Calculated properties

Formula	Space group	System	Method	Remark	Result	measured
β-SbBr3	-	-	r²SCAN+rVV10	-	volume 33.2 Å³ per atom	volume 34.31 Å³/atom (diffraction)
trigonal Li2UCl6	P-31m	-	DFT-LDA	-	depth of absorption at 30.4 nm by TDDFT 77.6 nm; depth of absorption at 58.4 nm by TDDFT 11.3 nm; reflectance at 30.4 nm by TDDFT 0.40 %; reflectance at 58.4 nm by TDDFT 7.6 %; depth of absorption at 30.4 nm over that at 58.4 nm 6.8	-
cubic CaCu3Ti4O12	Im-3	-	r²SCAN+U	-	net magnetic moment 0.00 μB per atom	-
rhombohedral Na2Sr(CO3)2	R-3	-	r²SCAN	-	formation energy -2.11 eV per atom	-
tetragonal HgF	I4/mmm	-	the Wannier-Mott model (on r²SCAN's masses and permittivity)	-	radius of the exciton by the Wannier-Mott model 7.2 Å; binding energy of the exciton by the Wannier-Mott model 0.235 eV	-
monoclinic BiSeI	C2/m	-	r²SCAN+rVV10	-	lowest optical vibration at Γ 37 cm⁻¹; highest vibration at Γ, with the longitudinal shift 183 cm⁻¹	-
orthorhombic CuAlSeS	Pmm2	temperature: 300, carriers: holes, doping: 19	r²SCAN	-	electronic permittivity, as AMSET was given it 6.4; static permittivity, as AMSET was given it 8.5; polar phonon's effective energy 43 meV; longitudinal modulus, as AMSET was given it 126 GPa	-
ScNbS4	P2	-	r²SCAN	-	net magnetic moment 0.00 μB per atom	-
KBO2	R-3c	-	HSE	-	theoretical least direct gap 6.11 eV	-
monoclinic LiLu(CN2)2	C2/m	-	r²SCAN	-	electronic permittivity 3.69; lowest optical vibration at Γ 108 cm⁻¹; highest vibration at Γ, with the longitudinal shift 2259 cm⁻¹	-
CaThTcH6	F-43m	-	r²SCAN	the magnetic order is undecided	net magnetic moment 0.05 μB per atom	-
Li2AuSn2	I41/amd	-	GGA-PBEsol	-	resistivity at 300 K 17.3 μΩ cm	-
tetragonal KAlAs2	P42/ncm	-	r²SCAN+rVV10	-	formation energy -0.58 eV per atom	-
tetragonal Ni2GaSi3	P-4m2	-	GGA-PBEsol	-	resistivity at 300 K 7.0 μΩ cm	-
Al2O2Se	Cmc21	-	r²SCAN+rVV10	-	density 3.57 g/cm³; energy above competing phases 101 meV/atom; cohesive energy 5.65 eV/atom	-
triclinic SrCrF6	P-1	-	r²SCAN+U	the magnetic order is undecided	net magnetic moment 0.25 μB per atom	-
monoclinic Sr2LaSbO6	P21/c	-	r²SCAN	-	density 5.85 g/cm³; energy above competing phases -5 meV/atom; cohesive energy 5.56 eV/atom	Sr2LaSbO6 (cubic, Fm-3m): density 5.91 g/cm³
Li2CoO2F	Cm	-	r²SCAN+U	-	quadrupole coupling of ⁷Li 0.161 MHz	-
hexagonal ThRhP	P-6m2	-	r²SCAN	-	formation energy -1.44 eV per atom	-
Ag2PdBr6	R-3	-	r²SCAN+rVV10	-	field gradient Vzz at Br 46.44 10²¹ V/m²; asymmetry η of the gradient at Br 0.28; quadrupole resonance frequency of ⁷⁹Br 175.5 MHz; quadrupole coupling of ⁷⁹Br 346.6 MHz	-
Li3MgZn2N3	Imm2	-	the Wannier-Mott model (on r²SCAN's masses and permittivity)	-	radius of the exciton by the Wannier-Mott model 20.2 Å; binding energy of the exciton by the Wannier-Mott model 0.064 eV	-
tetragonal Th2Bi	I4/mmm	-	r²SCAN	-	logarithmic mean energy of the phonons that couple in r2SCAN 7.7 meV; product of λ and the phonons' mean square energy 32 meV²	-
monoclinic LiBH4	Cc	wavelength: 1064	crystal optics for second-harmonic generation (r²SCAN+rVV10's bands, shifted to HSE06's gap)	-	birefringence at 1064 nm 0.016; shortest phase-matched harmonic 548 nm	-
tetragonal Cd2PI	P-4m2	-	r²SCAN+rVV10	-	net magnetic moment 0.00 μB per atom	-
B2 PdCu	Pm-3m	-	r²SCAN	-	formation energy -0.12 eV per atom	formation enthalpy -25.3 kJ/mol
tetragonal RbCaBi	P4/nmm	temperature: 300	Boltzmann equation in PET-MAD, on a structure that the potential relaxed and DFT didn't	-	share of the lattice thermal conductivity that is tunnelling between modes at 300 K by the Boltzmann equation in a learned potential 2 %; share of the heat-carrying phonons' scattering that is by four-phonon collisions at 300 K by the Boltzmann equation in a learned potential 18 %; free path beyond which half of the heat is carried at 300 K by the Boltzmann equation in a learned potential 22.5 nm	-
trigonal Bi2Sb	P-3m1	-	r²SCAN, from the optical spectrum	-	plasma energy of the free electrons 10.81 eV	-
rhombohedral CsCaTaO4	R-3	-	r²SCAN	-	density 4.66 g/cm³; cohesive energy 6.13 eV/atom	-
trigonal SrInI	P-3m1	-	r²SCAN+rVV10	-	density 4.69 g/cm³; energy above competing phases 93 meV/atom; cohesive energy 3.21 eV/atom; states at Fermi level 0.19 per eV per atom	-
rhombohedral LiSbTe2	R-3m	-	r²SCAN+rVV10	without LO-TO splitting	highest zone-center phonon frequency 215 cm⁻¹	-
Na5Li2P5O16	C2/c	-	r²SCAN, of the electrons alone, at long wavelengths	-	birefringence 0.039; refractive index 1.512	-
rhombohedral Th2COF2	R3m	-	HSE	-	formation energy -2.97 eV per atom	-